formula, symmetry, system, functional, remark, result, expt.
tetragonal Lu2ScO2, "I4/mmm, No. 139", -, r²SCAN, -, elastic stiffness c33 92.07 GPa; elastic stiffness c44 18.15 GPa; Poisson's ratio (Voigt–Reuss–Hill average) 0.272; longitudinal sound velocity vl (polycrystalline) 3.952 km s⁻¹; aggregate shear-wave velocity VS 2.211 km s⁻¹; Debye temperature from elastic constants 262.4 K, -
AgHF2, P63/mmc, -, Hartree-Fock, -, elastic stiffness c33 53.44 GPa; elastic stiffness c44 4.38 GPa; Poisson's ratio (Voigt–Reuss–Hill average) 0.394; longitudinal sound velocity vl (polycrystalline) 3.085 km s⁻¹; aggregate shear-wave velocity VS 1.290 km s⁻¹; Debye temperature from elastic constants 173.0 K, -
tetragonal Y2OsPt3Si4, "P-4m2, No. 115", -, PBEsol, -, elastic stiffness c33 267.6 GPa; elastic stiffness c44 76.37 GPa; Poisson's ratio (Voigt–Reuss–Hill average) 0.315; longitudinal sound velocity vl (polycrystalline) 5.169 km s⁻¹; aggregate shear-wave velocity VS 2.686 km s⁻¹; Debye temperature from elastic constants 350.4 K, -
tetragonal MgHg2ZnTe4, "I-4, No. 82", constrained to the CdHg2ZnTe4 lattice, PBEsol, -, elastic stiffness c33 54.13 GPa; elastic stiffness c44 21.25 GPa; Poisson's ratio (Voigt–Reuss–Hill average) 0.334; longitudinal sound velocity vl (polycrystalline) 3.106 km s⁻¹; aggregate shear-wave velocity VS 1.552 km s⁻¹; Debye temperature from elastic constants 162.2 K, -
trigonal HfTi3Bi2P2, "P3m1, No. 156", -, PBEsol, -, elastic stiffness c33 182.1 GPa; elastic stiffness c44 106.1 GPa; Poisson's ratio (Voigt–Reuss–Hill average) 0.258; longitudinal sound velocity vl (polycrystalline) 4.822 km s⁻¹; aggregate shear-wave velocity VS 2.756 km s⁻¹; Debye temperature from elastic constants 342.3 K, -
tetragonal MnCd2, "P4/mmm, No. 123", constrained to the MnAl2 lattice, r²SCAN, doubtful, elastic stiffness c33 410.3 GPa; elastic stiffness c44 97.06 GPa; Poisson's ratio (Voigt–Reuss–Hill average) 0.363; longitudinal sound velocity vl (polycrystalline) 5.666 km s⁻¹; aggregate shear-wave velocity VS 2.627 km s⁻¹; Debye temperature from elastic constants 347.6 K, -
Pd4Tl3, R-3, -, PBEsol, -, elastic stiffness c33 197.5 GPa; elastic stiffness c44 15.07 GPa; Poisson's ratio (Voigt–Reuss–Hill average) 0.397; longitudinal sound velocity vl (polycrystalline) 3.241 km s⁻¹; aggregate shear-wave velocity VS 1.339 km s⁻¹; Debye temperature from elastic constants 171.6 K, -
tetragonal MoTi4N5, "I4/mmm, No. 139", -, PBEsol, -, elastic stiffness c33 666.2 GPa; elastic stiffness c44 119.0 GPa; Poisson's ratio (Voigt–Reuss–Hill average) 0.272; longitudinal sound velocity vl (polycrystalline) 9.242 km s⁻¹; aggregate shear-wave velocity VS 5.173 km s⁻¹; Debye temperature from elastic constants 812.1 K, -
tetragonal NbFe2Al, "P4/mmm, No. 123", -, HSE06, -, elastic stiffness c33 421.5 GPa; elastic stiffness c44 142.4 GPa; Poisson's ratio (Voigt–Reuss–Hill average) 0.219; longitudinal sound velocity vl (polycrystalline) 7.415 km s⁻¹; aggregate shear-wave velocity VS 4.447 km s⁻¹; Debye temperature from elastic constants 627.3 K, -
hexagonal Hf2NbB6, "P6/mmm, No. 191", -, PBEsol, -, elastic stiffness c33 448.9 GPa; elastic stiffness c44 261.8 GPa; Poisson's ratio (Voigt–Reuss–Hill average) 0.170; longitudinal sound velocity vl (polycrystalline) 7.696 km s⁻¹; aggregate shear-wave velocity VS 4.855 km s⁻¹; Debye temperature from elastic constants 750.2 K, -
rhombohedral Sc4PdAg2Ga, "R-3m, No. 166", -, PBEsol, -, elastic stiffness c33 170.7 GPa; elastic stiffness c44 33.72 GPa; Poisson's ratio (Voigt–Reuss–Hill average) 0.337; longitudinal sound velocity vl (polycrystalline) 4.788 km s⁻¹; aggregate shear-wave velocity VS 2.377 km s⁻¹; Debye temperature from elastic constants 299.8 K, -
tetragonal Cs2TiClBr5, "I4mm, No. 107", -, r²SCAN, -, elastic stiffness c33 18.39 GPa; elastic stiffness c44 8.25 GPa; Poisson's ratio (Voigt–Reuss–Hill average) 0.269; longitudinal sound velocity vl (polycrystalline) 2.260 km s⁻¹; aggregate shear-wave velocity VS 1.271 km s⁻¹; Debye temperature from elastic constants 129.4 K, -
CaPt2Al, P4/mmm, -, r²SCAN, -, elastic stiffness c33 228.8 GPa; elastic stiffness c44 61.19 GPa; Poisson's ratio (Voigt–Reuss–Hill average) 0.327; longitudinal sound velocity vl (polycrystalline) 4.151 km s⁻¹; aggregate shear-wave velocity VS 2.103 km s⁻¹; Debye temperature from elastic constants 272.8 K, -
hexagonal RbAlPH, "P6_3mc, No. 186", -, PBEsol, -, elastic stiffness c33 56.98 GPa; elastic stiffness c44 25.57 GPa; Poisson's ratio (Voigt–Reuss–Hill average) 0.237; longitudinal sound velocity vl (polycrystalline) 5.189 km s⁻¹; aggregate shear-wave velocity VS 3.048 km s⁻¹; Debye temperature from elastic constants 362.6 K, -
Sc2AuAl, P4/mmm, -, HSE06, -, elastic stiffness c33 116.4 GPa; elastic stiffness c44 72.58 GPa, -
trigonal Y2Pt3PdSn2, "P3m1, No. 156", constrained to the Y2Pt3PdGa2 lattice, PBEsol, -, elastic stiffness c33 233.8 GPa; elastic stiffness c44 70.88 GPa; Poisson's ratio (Voigt–Reuss–Hill average) 0.348; longitudinal sound velocity vl (polycrystalline) 4.774 km s⁻¹; aggregate shear-wave velocity VS 2.302 km s⁻¹; Debye temperature from elastic constants 292.7 K, -
tetragonal Nb3Pt5, "P4/mmm, No. 123", -, r²SCAN, -, elastic stiffness c33 393.6 GPa; elastic stiffness c44 118.6 GPa; Poisson's ratio (Voigt–Reuss–Hill average) 0.309; longitudinal sound velocity vl (polycrystalline) 4.840 km s⁻¹; aggregate shear-wave velocity VS 2.543 km s⁻¹; Debye temperature from elastic constants 336.1 K, -
hexagonal MgIn2P2, "P6_3/mmc, No. 194", -, PBEsol, -, elastic stiffness c33 127.5 GPa; elastic stiffness c44 25.15 GPa; Poisson's ratio (Voigt–Reuss–Hill average) 0.274; longitudinal sound velocity vl (polycrystalline) 4.758 km s⁻¹; aggregate shear-wave velocity VS 2.656 km s⁻¹; Debye temperature from elastic constants 312.2 K, -
low cristobalite (SiO2), -, -, HSE06, -, elastic stiffness c33 48.29 GPa; elastic stiffness c44 78.07 GPa; Poisson's ratio (Voigt–Reuss–Hill average) -0.225; longitudinal sound velocity vl (polycrystalline) 5.820 km s⁻¹; aggregate shear-wave velocity VS 4.478 km s⁻¹; Debye temperature from elastic constants 576.3 K, "C33 42.4 GPa (single crystal, Brillouin scattering), C44 67.2 GPa (single crystal, Brillouin scattering), Poisson's ratio -0.169 (alpha cristobalite), Debye temperature 475 K (α-cristobalite, calorimetric, low-temperature limit, approximate); SiO2 (amorphous): transverse speed of sound 3764 m/s (293 K); SiO2 (amorphous, fused quartz): longitudinal speed of sound 5.96 km/s (isotropic glass)"
tetragonal CsNa2NbSe4, "I-42m, No. 121", -, PBEsol, -, elastic stiffness c33 24.35 GPa; elastic stiffness c44 4.13 GPa; Poisson's ratio (Voigt–Reuss–Hill average) 0.364; longitudinal sound velocity vl (polycrystalline) 2.653 km s⁻¹; aggregate shear-wave velocity VS 1.228 km s⁻¹; Debye temperature from elastic constants 129.3 K, -
tetragonal Hf2Cu2GeSiSb2, "P-4m2, No. 115", -, HSE06, -, elastic stiffness c33 127.0 GPa; elastic stiffness c44 63.40 GPa; Poisson's ratio (Voigt–Reuss–Hill average) 0.268; longitudinal sound velocity vl (polycrystalline) 4.465 km s⁻¹; aggregate shear-wave velocity VS 2.515 km s⁻¹; Debye temperature from elastic constants 315.8 K, -
trigonal Rh2Pt7, "P-31m, No. 162", -, PBEsol, -, elastic stiffness c33 431.1 GPa; elastic stiffness c44 88.71 GPa; Poisson's ratio (Voigt–Reuss–Hill average) 0.359; longitudinal sound velocity vl (polycrystalline) 4.559 km s⁻¹; aggregate shear-wave velocity VS 2.135 km s⁻¹; Debye temperature from elastic constants 292.2 K, -
tetragonal PbB2Se4, "I422, No. 97", -, WC, -, elastic stiffness c33 134.6 GPa, -
tetragonal WRu4, "I4/m, No. 87", -, HSE12s, -, elastic stiffness c33 505.6 GPa; elastic stiffness c44 238.0 GPa; Poisson's ratio (Voigt–Reuss–Hill average) 0.282; longitudinal sound velocity vl (polycrystalline) 6.484 km s⁻¹; aggregate shear-wave velocity VS 3.572 km s⁻¹; Debye temperature from elastic constants 495.8 K, -